Computed values

When the neutral V_N defect in molybdenum mononitride (P6_3/mmc, no. 194) (32-atom supercell, Mo-rich conditions) is calculated with r2SCAN meta-GGA, the formation energy is 0.6 eV.
We ran DFT-LDA on a sheet of WMoSe4 (Pmmn) (2 layers) and found that its ionization energy is 5.3 eV.
When the (001) surface of rock-salt ScN (Fm-3m) (15.8 Å film) is calculated with DFT (PBE), the surface energy σ is 1.2 J/m².
When orthorhombic perovskite barium zirconium trisulfide(100) (slab thickness = 14.2 Å) is calculated with DFT (PBEsol), the ionization energy is 5.9 eV.
When Ta3Mo3N4(110) (P4mm, no. 99) (slab thickness = 8.5 Å) is calculated with DFT (PBEsol), the average nearest-neighbor distance is 2.081 Å, the geometric slab thickness excluding atomic radii is 6.777 Å and the smallest interatomic separation is 2.006 Å.
Experimentally, BP (F-43m) has a smallest direct gap of 4.25 eV (film, photo- and electroreflectance). When wurtzite boron monophosphide(10-10) (slab thickness = 5.5 Å) is calculated with DFT (PBE), the theoretical min. direct gap is 1.672 eV.
We ran DFT (PBE) on a two-dimensional (2D) nanosheet of TaSeSI2 and found that its EA is 3.7 eV.
We ran r2SCAN meta-GGA on Al substituting for B (site 3 of 3) in hP12-WB2 (P63/mmc) (12.5% Al) and found that its lattice constant a is 3.002 Å, its c is 15.69 Å, its average of the 3 shortest interatomic distances from the doping site is 2.145 Å and its volumetric strain based on volume per atom is 11.47 %.
When the Bi_Sn defect in ordered Sn0.5Si0.5O2 (Cmmm, no. 65) (substituted fraction x = 1/8) is calculated with r2SCAN meta-GGA (remark: doubtful), the total spin magnetic moment of the cell is 0.999 μ_B.
When Si3C5 (P-43m, no. 215) is calculated with r2SCAN meta-GGA, the bulk modulus B0 is 251 GPa.
We ran PBE+rVV10L on a two-dimensional (2D) nanosheet of WSeTe (P-3m1, no. 164) (4-layer) and found that its EA is 3.5 eV.
We ran HSE06@PBE on Cd3SeTe2 (P6_3mc, no. 186) and found that its theoretical largest gap near EF is 0.896 eV and its theoretical energy separation between the highest filled and lowest empty states is 0.896 eV.
When ordered Ga0.5Al0.5As (Cm, no. 8) is calculated with DFT (PBE), the polycrystalline shear modulus in the Voigt-Reuss-Hill approximation is 40.44 GPa, the Hill-averaged Young's modulus is 100.3 GPa, the polycrystalline Poisson's ratio ν (Hill average) is 0.241, the longitudinal sound velocity vl (polycrystalline) is 5.223 km/s, the S-wave velocity of the polycrystalline material is 3.053 km/s and the θD from the mean sound velocity is 351.4 K.
When the neutral H_i defect in ordered Si2.5Ge0.5C2 (I-4, no. 82) (40-atom host supercell, chemical potentials taken from the elemental phases) is calculated with r2SCAN meta-GGA, the formation energy is 2.0 eV.
When ordered AgBr0.5I0.5(11-20) (R3m, no. 160) (slab thickness = 4.5 Å) is calculated with RPBE+D3, the ionization energy is 5.2 eV.
When Si3CGe2 (I-4m2) is calculated with DFT (PBEsol), the density of states N(E) averaged over approximately EF ± 0.4 eV is 0.133 states/eV per atom.
We ran DFT (PBEsol) on LiAg2Cu2Cl5 (Cm) and found that its average electron effective mass is 0.37 m_e.
We ran DFT (PBEsol) on the (001) surface of NbW2Si6 (Fmmm) (20.5 Å film) and found that its density of states N(E) averaged over approximately EF ± 0.2 eV is 0.398 states/eV per atom.
When the I_Te defect (site 3 of 7) in ordered MoSe0.25Te1.75 (P3m1, no. 156) (substituted fraction x = 1/21) is calculated with r2SCAN meta-GGA (remark: doubtful: the moment doesn't fit the electron count, so bands are partly filled on this k-mesh), the total spin magnetic moment of the cell is 0.590 μ_B and the maximum site-projected spin moment is 0.159 μ_B.
When SnO2 (Pbcn) is measured, the band gap is 3.79 eV (film, (100) face, optical transmittance). We ran HSE06 hybrid DFT on alpha-PbO2-type tin(IV) oxide(100) (slab thickness = 4.8 Å) and found that its theoretical energy band gap is 2.6 eV.
We ran r2SCAN meta-GGA on a sheet of WSSe (P-3m1) (2 layers) and found that its ionization energy is 4.7 eV.
Experiment gives VO2 (P21/c) a work function of 4.81 eV. When the (100) surface of rutile VO2 (P42/mnm) (4.5 Å film) is calculated with r2SCAN meta-GGA, the electron work function is 5.7 eV.
When As substituting for C (site 3 of 10) in TiSiC2 (Cm) (1 in 20) is calculated with DFT (PBEsol) (remark: doubtful: the moment doesn't fit the electron count, so bands are partly filled on this k-mesh), the total spin magnetic moment of the cell is 0.893 μ_B and the maximum site-projected spin moment is 0.174 μ_B.
We ran PBE+D3(BJ) on As substituting for Se (next to 3 Mo) in WMo3S5Se3 (Pm) (1 in 6) and found that its substitution energy E_sub is 1.4 eV.